First-principles data

Sn₂Sb₂Te₅ (No. 164) (gap: HSE06, wavelength: 589, thickness: 500) was studied in an independent-particle absorption spectrum (r2SCAN+rVV10, shifted to HSE06's gap), where its theoretical height of the onset of absorption above the band gap equals 0.10 eV, its spread of the onset of absorption between polarisations equals 0.06 eV, its absorption coefficient at 589 nm equals 117.36 per μm, its limiting solar efficiency of a film 500 nm thick equals 11.6 %, its refractive index at 589 nm equals 3.84 and its birefringence at 589 nm equals 0.440. LuDyS₃ (No. 146) (gap: HSE06, wavelength: 589, thickness: 500) was studied in an independent-particle absorption spectrum (PBE, shifted to HSE06's gap) (remark: 4f levels left out), where its theoretical height of the onset of absorption above the band gap equals 0.45 eV, its spread of the onset of absorption between polarisations equals 0.03 eV, its absorption coefficient at 589 nm equals 0.00 per μm, its limiting solar efficiency of a film 500 nm thick equals 1.0 %, its refractive index at 589 nm equals 2.55 and its birefringence at 589 nm equals 0.071. In₂SrP₂ (No. 194) (gap: G0W0, wavelength: 589, thickness: 500) was studied in an independent-particle absorption spectrum (r2SCAN, shifted to G0W0's gap), where its theoretical height of the onset of absorption above the band gap equals 0.24 eV, its refractive index at 589 nm equals 3.60 and its birefringence at 589 nm equals 0.146. vacancy-ordered double perovskite rubidium hexachlorostannate (No. 225) (gap: HSE06, wavelength: 589, thickness: 500) was studied in an independent-particle absorption spectrum (r2SCAN, shifted to HSE06's gap), where its theoretical height of the onset of absorption above the band gap equals 0.49 eV, its refractive index at 589 nm equals 1.74 and its birefringence at 589 nm equals 0.000. Measurements on Rb2SnCl6 (Fm-3m) find a refractive index of 1.665 (powder, at 589 nm, grain immersion in white light). ordered InAs₀.₂₅P₀.₇₅ (No. 121) (gap: G0W0, wavelength: 589, thickness: 500) was studied in an independent-particle absorption spectrum (r2SCAN, shifted to G0W0's gap), where its theoretical height of the onset of absorption above the band gap equals 0.05 eV, its refractive index at 589 nm equals 3.50 and its birefringence at 589 nm equals 0.002. K3PdP2I (P21/m) (gap: HSE06, wavelength: 589, thickness: 500) was studied in an independent-particle absorption spectrum (r2SCAN+rVV10, shifted to HSE06's gap), where its theoretical height of the onset of absorption above the band gap equals 0.46 eV, its refractive index at 589 nm equals 2.94 and its birefringence at 589 nm equals 1.033. Within an independent-particle absorption spectrum (r2SCAN+U, shifted to HSE06's gap), Mn₇K₆Sb₃O₁₈ (No. 2) (gap: HSE06, wavelength: 589, thickness: 500) is found to have a theoretical height of the onset of absorption above the band gap of 0.00 eV, a refractive index at 589 nm of 1.84 and a birefringence at 589 nm of 0.075. Sn₂AlPO₆ (No. 163) (gap: HSE06, wavelength: 589, thickness: 500) was studied in an independent-particle absorption spectrum (r2SCAN+rVV10, shifted to HSE06's gap), where its theoretical height of the onset of absorption above the band gap equals 1.73 eV, its spread of the onset of absorption between polarisations equals 0.26 eV, its absorption coefficient at 589 nm equals 0.00 per μm and its limiting solar efficiency of a film 500 nm thick equals 0.1 %.